With r2SCAN meta-GGA, we obtain for Li3SbO4 [I4/mmm] (+2.4% biaxial strain in the (001) plane, other dimensions held) a mean electronic relative permittivity of 3.879, a long-wavelength refractive index (mean over directions) of 1.970 and a birefringence (extraordinary less ordinary index) of -0.064.

As measured, Se (P3221) has a volume of 27.10 Å³/atom (diffraction). With revPBE+D3(BJ), we obtain for trigonal Se [P3221] a volume of 23.3 Å³ per atom.

As measured, unstrained C (diamond, Fd-3m) has a highest zone-centre phonon of 1332 cm⁻¹ (single crystal, Raman). With non-SCC DFTB (tight binding), we obtain for C [Fd-3m] (+0.5% biaxial strain in the (111) plane) (remark: without LO-TO splitting) a highest zone-center phonon of 1359 cm⁻¹.

With PET-OMAD-S+D3(BJ) (machine-learned potential), we obtain for diantimony triselenide [Pnma, #62] ((100)-plane biaxial strain: +2%, cell clamped out of plane) an energy relative to the unstrained cell of 6.491 meV/atom and a mean in-plane stress, positive in tension of 1.988 GPa.

With PET-MAD-S 1.6 (machine-learned potential), we obtain for B5N2P3 [Imm2] a formation energy of -0.41 eV per atom.

Calculations on Ge2Ga2S5 [P-3m1, #164] with DFT-LDA yield a lowest optical phonon at the zone centre (negative if imaginary) of -79.71 cm⁻¹.

With DFT (PBEsol), we obtain for In6P2AsSb3 [Pmm2, #25] a lattice constant a of 4.413 Å, a lattice constant b of 4.414 Å, a lattice constant c of 18.65 Å, a density of 5.446 g/cm³ and a mean distance to the nearest neighbour of 2.675 Å.

Calculations on low cristobalite (silicon(IV) oxide) with PBE+D3 yield an energy relative to the P3121 structure of 16.15 meV/atom.